With HSE06+D3, we obtain for KTP-type KTiO(AsO4) a computed electronic band gap of 4.96 eV. As measured, KTiO(AsO4) (Pna21) has an optical gap of 3.29 eV (along a, polarized transmission). With r2SCAN0, we obtain for SrCrO4 (P21/c) (on the r2SCAN structure) a computed electronic band gap of 5.27 eV. When it is measured, the band gap is 2.44 eV.